We ran MACE-MPA-0 (machine-learned potential) on sodium calcium antimonide (NaCaSb) (P4/nmm, No. 129) and found that its formation energy from the elements is -0.67 eV atom⁻¹. We ran MACE-MPA-0 (machine-learned potential) on cesium osmium oxide (CsOs$_2$O$_6$) (Fd$\bar{3}$m, No. 227) and found that its formation energy from the elements is -1.38 eV atom⁻¹. We ran MACE-MPA-0 (machine-learned potential) on the Ag-Cu-In compound AgCuIn$_2$ (Pmm2, No. 25) and found that its formation energy from the elements is 0.10 eV atom⁻¹. We ran DFT (r2SCAN) on molybdenum tungsten oxide (MoWO$_5$) (Amm2, No. 38) (remark: doubtful: it includes the strain energy of another functional's geometry) and found that its formation energy from the elements is -2.17 eV atom⁻¹. We ran DFT (r2SCAN) on Cu2GaAlO4 (P-3m1) (remark: doubtful: it includes the strain energy of another functional's geometry) and found that its formation energy from the elements is -1.87 eV atom⁻¹. When the Ta-W-Nb compound TaWNb (P3m1, No. 156) is calculated with PET-OMat-S (machine-learned potential), the formation energy from the elements is 0.31 eV atom⁻¹. When the La-Sc-Cr compound La$_2$ScCr (Pmm2, No. 25) is calculated with MACE-MPA-0 (machine-learned potential), the formation energy from the elements is 0.42 eV atom⁻¹. When bismuth aluminum oxide (Bi$_3$AlO$_6$) (R3, No. 146) is calculated with DFT (r2SCAN) (remark: doubtful: it includes the strain energy of another functional's geometry), the formation energy from the elements is -1.61 eV atom⁻¹. We ran DFT (r2SCAN) on SnGe7Se8 (Cm) (remark: doubtful: it includes the strain energy of another functional's geometry) and found that its formation energy from the elements is -0.22 eV atom⁻¹. We ran DFT-PBEsol on lithium molybdenum oxide (Li$_2$MoO$_4$) (Fd$\bar{3}$m, No. 227) and found that its formation energy from the elements is -2.22 eV atom⁻¹. As measured, Li2MoO4 (R-3) has a formation enthalpy of -1520 kJ/mol (298.15 K, National Bureau of Standards evaluation of thermochemical measurements). We ran TPSS on InSn4 (Ccce) (remark: doubtful: it includes the strain energy of another functional's geometry) and found that its formation energy from the elements is 0.05 eV atom⁻¹. We ran DFT (r2SCAN) on HfTa$_2$CN$_2$ (P3m1, No. 156) and found that its formation energy from the elements is -1.18 eV atom⁻¹. When manganese sulfide (MnS$_2$) (Fd$\bar{3}$m, No. 227) is calculated with DFT (r2SCAN) (remark: doubtful: it includes the strain energy of another functional's geometry), the formation energy from the elements is -0.76 eV atom⁻¹. In the lab, MnS2 (hauerite, Pa-3) shows a formation enthalpy of -223.8 kJ/mol (298 K). When Ca$_3$SiS (P3m1, No. 156) is calculated with revPBE, the formation energy from the elements is -0.85 eV atom⁻¹. When Rb$_5$PH$_2$ (P4/mmm, No. 123) is calculated with PBE+D3, the formation energy from the elements is -0.10 eV atom⁻¹. We ran DFT (r2SCAN) on Sr$_2$InMnO$_5$F (Pmmm, No. 47) (remark: not the ground state; doubtful: it includes the strain energy of another functional's geometry) and found that its formation energy from the elements is -2.56 eV atom⁻¹. We ran DFT-PBE on the Ni-Cu-Sn compound Ni$_5$CuSn$_6$ (P$\bar{3}$m1, No. 164) and found that its formation energy from the elements is -0.21 eV atom⁻¹. When FePt2NiSi2 (R-3m) is calculated with DFT-PBE (remark: doubtful: it includes the strain energy of another functional's geometry), the formation energy from the elements is -0.24 eV atom⁻¹. We ran DFT-PBEsol on B2 TiRh and found that its formation energy from the elements is -0.72 eV atom⁻¹. In the lab, TiRh (phase not stated) shows a formation enthalpy of -143 kJ/mol (calorimetry at 1400 K, high-temperature mixing calorimetry). We ran PET-OMAD-S (machine-learned potential) on Zn4SSe3 (Pmm2) (remark: doubtful: it includes the strain energy of another functional's geometry) and found that its formation energy from the elements is -0.38 eV atom⁻¹. When Mg$_4$SSe$_3$ (Pm, No. 6) is calculated with DFT (LDA) (remark: doubtful: it includes the strain energy of another functional's geometry), the formation energy from the elements is -1.30 eV atom⁻¹. We ran DFT-PBE on lanthanum yttrium aluminum oxide (LaYAl$_2$O$_6$) (R32, No. 155) and found that its formation energy from the elements is -3.24 eV atom⁻¹. When Cd$_3$SiO$_5$ (P4/nmm, No. 129) is calculated with RPBE (remark: doubtful: it includes the strain energy of another functional's geometry), the formation energy from the elements is -1.48 eV atom⁻¹. We ran DFT (r2SCAN) on copper indium aluminum sulfide (Cu$_2$InAlS$_4$) (I$\bar{4}$, No. 82) (remark: doubtful: it includes the strain energy of another functional's geometry) and found that its formation energy from the elements is -0.81 eV atom⁻¹.